Within rev-vdW-DF2, 6R-tantalum disulfide is found to have a cell parameter a of 3.335 Å, a cell parameter along the c axis of 35.54 Å, a D_calc of 7.133 g/cm³ and an avg. NN distance r_NN of 2.474 Å. In experiments on it, a = 3.34 Å (6R). In experiments on TaS2 (2s, P63/mmc), the density is 6.93 g/cm³ (x-ray).

Within r²SCAN+rVV10, Al4N2PSb [R3m, No. 160] is found to have a cell parameter a of 3.211 Å, a cell parameter along the c axis of 43.87 Å, a D_calc of 3.672 g/cm³ and an avg. NN distance r_NN of 2.103 Å.

CoNi4Si10 [C2/m, No. 12] (under uniaxial strain of -3% in the [001] direction) was studied in r2SCAN meta-GGA, where its cell parameter a equals 12.53 Å, its unit cell dimension b equals 3.821 Å, its cell parameter along the c axis equals 8.990 Å, its D_calc equals 5.060 g/cm³, its avg. NN distance r_NN equals 2.273 Å and its shortest Ni nearest-neighbour distance equals 2.269 Å.

Within r2SCAN meta-GGA, MgCuAgZn6 [Cm, No. 8] ((010)-plane biaxial strain: +0.75%) is found to have a cell parameter a of 8.738 Å, a unit cell dimension b of 3.890 Å, a cell parameter along the c axis of 8.232 Å, a D_calc of 7.386 g/cm³, an avg. NN distance r_NN of 2.665 Å and a shortest Mg nearest-neighbour distance of 2.736 Å.

ZrTi2Mo [P4/mmm, No. 123] was studied in r2SCAN meta-GGA, where its cell parameter a equals 3.233 Å, its cell parameter along the c axis equals 6.935 Å, its D_calc equals 6.481 g/cm³ and its avg. NN distance r_NN equals 2.790 Å.

Within r2SCAN meta-GGA, Cu2CdGeS2Te2 [Ama2] (+0.8% biaxial strain in the (100) plane) is found to have a cell parameter a of 7.979 Å, a unit cell dimension b of 8.382 Å, a cell parameter along the c axis of 11.61 Å, a D_calc of 5.402 g/cm³, an avg. NN distance r_NN of 2.430 Å and a shortest Ge nearest-neighbour distance of 2.335 Å.

Within r²SCAN+D3(BJ), C5H6O2 [P2_1/c, No. 14] (under 4.5 GPa pressure) is found to have a cell parameter a of 8.327 Å, a unit cell dimension b of 10.27 Å, a cell parameter along the c axis of 10.59 Å, a D_calc of 1.768 g/cm³, an avg. NN distance r_NN of 1.115 Å and a shortest C nearest-neighbour distance of 1.076 Å. Measurements on C5H6O2 (P21/c) find a = 9.1 Å (single crystal, 163 K, single-crystal X-ray diffraction, on the paper's own axes).

Within r²SCAN+D3(BJ), In2B3N4As [Imm2] (+1.5% biaxial strain in the (001) plane) is found to have a cell parameter a of 2.738 Å, a unit cell dimension b of 2.974 Å, a cell parameter along the c axis of 28.72 Å, a D_calc of 5.581 g/cm³, an avg. NN distance r_NN of 1.763 Å and a shortest In nearest-neighbour distance of 2.083 Å.

Within r²SCAN+D3(BJ), C20H18 [C2, No. 5] (under 4.5 GPa pressure) is found to have a cell parameter a of 11.21 Å, a unit cell dimension b of 3.744 Å, a cell parameter along the c axis of 13.70 Å, a D_calc of 1.583 g/cm³, an avg. NN distance r_NN of 1.112 Å and a shortest C nearest-neighbour distance of 1.078 Å. As measured, C20H18 (C2) has a = 12.057, b = 4.742, c = 13.08 Å (single crystal, 130 K, single-crystal X-ray diffraction, on the paper's own axes).

Within r²SCAN+D3(BJ), Ti2PtSe6 [C2/m, No. 12] is found to have a cell parameter a of 15.84 Å, a unit cell dimension b of 3.607 Å, a cell parameter along the c axis of 7.403 Å, a D_calc of 6.287 g/cm³, an avg. NN distance r_NN of 2.523 Å and a cell angle beta (conventional cell) of 107.3 °.

Within r²SCAN+D3(BJ), TaMo2S3Se3 [Cm, No. 8] ((001)-plane biaxial strain: +0.5%) is found to have a cell parameter a of 12.68 Å, a unit cell dimension b of 3.318 Å, a cell parameter along the c axis of 9.797 Å, a D_calc of 6.602 g/cm³, an avg. NN distance r_NN of 2.461 Å and a shortest Ta nearest-neighbour distance of 2.433 Å.

Mo3S4Se2 [Cm, No. 8] (under 4 GPa pressure) was studied in HSE06+D3, where its cell parameter a equals 15.01 Å, its unit cell dimension b equals 3.149 Å, its cell parameter along the c axis equals 6.982 Å, its D_calc equals 6.207 g/cm³, its avg. NN distance r_NN equals 2.396 Å and its shortest Se nearest-neighbour distance equals 2.487 Å.

HfTa2VC3 [R3m, No. 160] ((0001)-plane biaxial strain: -2%) was studied in r2SCAN meta-GGA, where its cell parameter a equals 3.057 Å, its cell parameter along the c axis equals 30.76 Å, its D_calc equals 12.55 g/cm³, its avg. NN distance r_NN equals 2.153 Å, its shortest Ta nearest-neighbour distance equals 2.176 Å and its maximum first-shell bond length around tantalum equals 2.268 Å.

Ag2O3 (silver(III) oxide) [Fdd2, No. 43] ((100)-plane biaxial strain: -1%) was studied in r2SCAN meta-GGA, where its cell parameter a equals 10.59 Å, its unit cell dimension b equals 12.79 Å, its cell parameter along the c axis equals 3.644 Å, its D_calc equals 7.100 g/cm³, its avg. NN distance r_NN equals 1.982 Å and its shortest Ag nearest-neighbour distance equals 1.962 Å. Experiment gives Ag2O3 (Fdd2) a = 10.49, b = 12.869, c = 3.664 Å (diffraction, on the paper's own axes). Experiment gives unstrained Ag2O3 (Fdd2) a density of 7.084 g/cm³.

CaCu3SiGe3O12 [R-3, No. 148] was studied in HSE06 hybrid DFT, where its cell parameter a equals 10.10 Å, its cell parameter along the c axis equals 6.190 Å, its D_calc equals 6.097 g/cm³ and its avg. NN distance r_NN equals 1.899 Å.

Within r²SCAN+D3(BJ), cinnabar-type mercury selenide [P3_221, No. 154] (under 2 GPa pressure) is found to have a cell parameter a of 4.208 Å, a cell parameter along the c axis of 9.706 Å, a D_calc of 9.358 g/cm³, an avg. NN distance r_NN of 2.538 Å, a shortest Hg nearest-neighbour distance of 2.538 Å and a maximum first-shell bond length around mercury of 2.538 Å. In the lab, HgSe (tiemannite, F-43m) at ambient pressure shows a density of 8.24 g/cm³ (calculated from X-ray cell).